Calculated properties

orthorhombic MgSc₂ (Cmcm, No. 63) | r²SCAN | ΔEf -0.02 eV/atom
monoclinic Ba₂LaNbO₆ (C2/m, No. 12) | r2SCAN+rVV10 | ΔEf -3.36 eV/atom
monoclinic CdCu₂S₃SiTe (Cm, No. 8) | r2SCAN+rVV10 | ΔEf -0.50 eV/atom
orthorhombic GeIn₂MgN₄ (Pmn2₁, No. 31) | r²SCAN | ΔEf -0.40 eV/atom
tetragonal BeHgTe₂ (I4̄2d, No. 122), no spin | HSEsol | ΔEf -0.37 eV/atom
rhombohedral KScSe₂ (R3̄m, No. 166) | HSE06 | ΔEf -1.82 eV/atom
triclinic Ge₇O₄₀Sn₂₄Zr (P1, No. 1) | r2SCANh | ΔEf -1.51 eV/atom
orthorhombic GaNV₃ (Cmcm, No. 63) | GGA-PBEsol | ΔEf -0.79 eV/atom
ScCrC2 (Pnma) | r²SCAN | ΔEf -0.29 eV/atom
rhombohedral O₆Rb₂Se₂Sr (R3̄m, No. 166) | r2SCAN+rVV10 | ΔEf -1.83 eV/atom
tetragonal Ga₄Sb₂SnTe (I4̄, No. 82) | r2SCAN+rVV10 | ΔEf -0.18 eV/atom
orthorhombic Ba₃Sn₅ (Cmcm, No. 63) | GGA-PBEsol | ΔEf -0.68 eV/atom
LaScSi3 (Cmcm) | r2SCAN+rVV10 | ΔEf -0.74 eV/atom
Ca2HgZnSe4 (I-42m) | r²SCAN | ΔEf -1.23 eV/atom
gamma-TiAl (P4/mmm) | r²SCAN | ΔEf -0.45 eV/atom; vs measured: formation enthalpy = -72.7 kJ/mol
triclinic Ag₁₆Ge₇O₂₄Ru (P1, No. 1) | HSE06 | ΔEf -0.80 eV/atom
orthorhombic AlBV (Cmcm, No. 63) | r²SCAN | ΔEf -0.58 eV/atom
MgMnTi2O6 (R3) | r2SCAN+U+rVV10 | ΔEf -3.05 eV/atom
hexagonal InNiSm (P6̄2m, No. 189) | r²SCAN | ΔEf -0.53 eV/atom
tetragonal B₁₄CdCu₁₆Se₃₂Sn (I4̄, No. 82), no spin | r2SCANh | ΔEf -0.23 eV/atom
Sb3Te (Cmcm) | r2SCAN+rVV10 | ΔEf 0.04 eV/atom
orthorhombic BiPd₂Pt (Pmma, No. 51) | MS2 | ΔEf -0.19 eV/atom
triclinic Hg₃Mg₈RhS₁₂ (P1, No. 1) | r²SCAN | ΔEf -1.12 eV/atom
cubic NZn₂Zr₄ (Fd3̄m, No. 227) | r²SCAN | ΔEf -0.79 eV/atom
tetragonal AlLiO₂ (P4₁2₁2, No. 92) | r2SCAN+rVV10 | ΔEf -2.98 eV/atom; vs measured: formation enthalpy = -1188 kJ/mol (298.15 K, isoperibol solution calorimetry)
monoclinic Ag₂GeS₂Te (Cc, No. 9) | r²SCAN | ΔEf -0.23 eV/atom
NbCo2B4 (Immm) | r²SCAN | ΔEf -0.48 eV/atom
orthorhombic BHf₃N₂ (Immm, No. 71) | GGA-PBEsol | ΔEf -1.52 eV/atom
orthorhombic Ba₃Lu₂O₆ (Cmce, No. 64) | r²SCAN | ΔEf -3.27 eV/atom
Ba5YO6 (C2/m) | r²SCAN | ΔEf -2.85 eV/atom
Mg3In (R-3m) | r2SCAN+rVV10 | ΔEf -0.11 eV/atom
monoclinic BiBr₆Dy (C2, No. 5) | r2SCAN+rVV10 | ΔEf -1.47 eV/atom